Ti$_3$GeO$_8$ (Pm), neutral vacancy on the oxygen sublattice (V$_{\mathrm{O}}$) (site 4 of 8), supercell of 24 atoms
functional: DFT-PBEsol
mean outward displacement of first-shell atoms from the defect site: 0.041 Å
largest displacement of a host atom: 1.204 Å

CuAl$_2$O$_4$ spinel
functional: PBE+U
highest spin magnetic moment among all atomic sites: 0.561 μ_B

(11$\bar{2}$0)-oriented HgZn$_4$Se$_3$Te$_2$ surface (R3m), slab thickness = 6.2 Å
functional: PET-OMAD-S (machine-learned potential)
specific surface energy: 0.26 J/m2

strontium calcium oxide SrCa$_3$O$_4$ (C2/m)
functional: MACE-MPA-0+D3(BJ) (machine-learned potential)
formation energy from the elements: -3.16 eV/atom

(100)-oriented ferroelectric orthorhombic HfO$_2$ surface, slab thickness = 7.8 Å
functional: DFT-PBE
E$_{vac}$ − E$_{CBM}$: 2.95 eV
expt.: HfO2 (phase not stated): electron affinity = 2.5 eV

In$_5$PAs$_4$ (Cm)
functional: GFN1-xTB (tight binding)
compression modulus: 55 GPa

WNbSeSTe2 (P3m1, No. 156)
functional: rVV10
unit-cell parameter a: 3.504 Å
unit-cell edge length c: 13.52 Å
ρ$_{calc}$: 7.427 g/cm^3
⟨d$_{NN}$⟩: 2.633 Å
average bond length from S to its 3 closest atoms: 2.488 Å
average bond length from Se to its 3 closest atoms: 2.612 Å

Ga6P3As2Sb (P3m1)
functional: DFT-PBE
compression modulus: 63 GPa

manganese cobalt fluoride MnCoF$_4$ (Cmm2), neutral manganese on the cobalt site (Mn$_{\mathrm{Co}}$), supercell of 24 atoms
functional: LAK
total spin magnetic moment of the cell: 2.001 μ_B
highest spin magnetic moment among all atomic sites: 4.616 μ_B

(0001)-oriented C40 TaGe$_2$ surface, slab thickness = 13.5 Å
functional: DFT-PBE
remark: doubtful: it includes the strain energy of another functional's geometry
specific surface energy: 1.66 J/m2

(11$\bar{2}$0)-oriented Al$_2$CTe surface (R3m), slab thickness = 16.3 Å
functional: DFT-PBEsol
specific surface energy: 0.28 J/m2

magnesium cadmium zinc selenide MgCdZn$_3$Se$_5$ (Imm2), (100) surface plane, slab thickness = 4.1 Å
functional: DFT-r2SCAN
specific surface energy: 0.35 J/m2

Ca$_2$MgP$_2$O$_8$ (R$\bar{3}$m)
functional: DFT (LDA)
remark: doubtful: it includes the strain energy of another functional's geometry
excess enthalpy over a mechanical mixture of R$\bar{3}$m Ca$_3$P$_2$O$_8$ and R$\bar{3}$m Mg$_3$P$_2$O$_8$: 28.78 meV atom⁻¹

AlOCl (Pmmn), free-standing 2D crystal, 2 layers thick
functional: r2SCAN+D3(BJ)
E$_{vac}$ − E$_{CBM}$: 1.34 eV

(110)-oriented rock-salt LiCl surface, slab thickness = 9.1 Å
functional: PBE+D3(BJ)
remark: doubtful: it includes the strain energy of another functional's geometry
specific surface energy: 0.53 J/m2

sphalerite (ZnS), (110) surface plane, slab thickness = 13.3 Å
functional: RPBE
VBM depth below vacuum: 5.96 eV
expt.: ionisation energy = 7.5 eV ((110) face, photoemission)

(100)-oriented HgMg$_2$SeTe$_2$ surface (Imm2), slab thickness = 6.7 Å
functional: DFT-PBEsol
E$_{vac}$ − E$_{CBM}$: 3.84 eV

SrHfO3 (Pnma)
functional: vdW-DF-C09
remark: doubtful: it includes the strain energy of another functional's geometry
formation energy from the elements: -3.74 eV/atom
expt.: formation enthalpy = -426.26 kcal/mol (298 K)

(001)-oriented pyrite-type SiP$_2$ surface, slab thickness = 5.7 Å
functional: DFT-PBEsol
specific surface energy: 0.65 J/m2

hcp Cu (P63/mmc), (10-11) surface, 7.9 Å film
functional: DFT-PBE
calculated band gap: 0.00 eV
expt.: bulk Cu (phase not stated): band gap = 0 eV (a metal, no gap)

indium gallium aluminum antimonide In$_2$Ga$_2$AlSb$_5$ (R3m), (11$\bar{2}$0) surface plane, slab thickness = 9.0 Å
functional: revTPSS
remark: doubtful: it includes the strain energy of another functional's geometry
specific surface energy: 0.40 J/m2

SnGe (P3m1), Sb substituting for Ge (next to 4 Ge), 1 in 12
functional: SevenNet-l3i5 (machine-learned potential)
substitution energy: 0.21 eV

aluminum gallium phosphide Al$_3$GaP$_4$ (P$\bar{4}$3m)
functional: DFT (LDA)
calculated maximum gap around the Fermi energy: 1.502 eV
calculated energy of the lowest unoccupied state relative to the highest occupied state: 1.502 eV

rock-salt NbC
functional: PET-OMAD-S (machine-learned potential)
Voigt–Reuss–Hill shear modulus: 133.9 GPa
E$_{VRH}$: 343.7 GPa
elastic stiffness coefficient c$_{11}$: 535.1 GPa
elastic stiffness coefficient c$_{12}$: 129.5 GPa
elastic stiffness coefficient c$_{44}$: 100.8 GPa
expt.: shear modulus = 188 GPa (B1, 300 K), Young's modulus = 580 GPa, C11 = 620 GPa (rock salt, single crystal), C12 = 200 GPa (rock salt, single crystal), C44 = 150 GPa (rock salt, single crystal)